Computed values

Within r²SCAN, orthorhombic Mn22GaB6 in Imm2 is found to have a volume of 11.3 Å³ per atom.
cubic K4NbB3N6 in Im-3m was studied in r²SCAN, where its volume equals 13.7 Å³ per atom.
Within r²SCAN+rVV10, trigonal Cu3InAlBi3 in P3m1 is found to have a volume of 22.5 Å³ per atom.
Within r²SCAN, rhombohedral Zr3Ti2Mn3 in R3m is found to have a volume of 18.1 Å³ per atom.
Within r²SCAN, tetragonal Na4CdOF4 in P4/nmm is found to have a volume of 12.3 Å³ per atom.
La2WO5(O2) in P-1 was studied in r²SCAN+rVV10, where its volume equals 13.2 Å³ per atom.
monoclinic Ti2CrSn4 in C2/m was studied in r²SCAN, where its volume equals 22.0 Å³ per atom.
Within r²SCAN+rVV10, monoclinic Ti5CO5 in C2/m is found to have a volume of 10.1 Å³ per atom.
As measured, CuAlO(AsO4) (P21/c) has a volume of 12.97 Å³/atom (diffraction). Within r²SCAN+U, orthorhombic CuAlO(AsO4) in Pnma is found to have a volume of 11.0 Å³ per atom.
rhombohedral NiCr2ReO6 in R-3 was studied in r²SCAN+U, where its volume equals 11.0 Å³ per atom.
Within r²SCAN+U, tetragonal CuCo3O4 in I-42m is found to have a volume of 11.5 Å³ per atom.
In the lab, TiO2 (P42/mnm) shows a volume of 10.40 Å³/atom (diffraction). Within r²SCAN+U+rVV10, orthorhombic TiO2 in Pmmn is found to have a volume of 11.0 Å³ per atom.